First-principles data

rev-vdW-DF2 run on cesium cadmium indium telluride CsCdInTe3 (space group C2/c) finished: formation energy per atom = -0.62 eV per atom
B3LYP run on thorium oxysulfide (space group P4/nmm) finished: volume = 18.3 Å^3/atom [lab value: volume 17.62 Å³/atom (100 K, diffraction)]
vdW-DF3-opt2 run on monticellite (CaMgSiO4) (space group Pnma) finished: B0 = 107 GPa [lab value: bulk modulus 113 GPa (olivine, single crystal, 300 K, isothermal, K' fixed at 4, natural sample with minor Fe, high-pressure X-ray diffraction)]
optB86b-vdW run on hcp zinc (remark: the same as without the splitting, since it has no polar mode) finished: maximum Gamma-point phonon wavenumber with the LO-TO correction = 132 cm^-1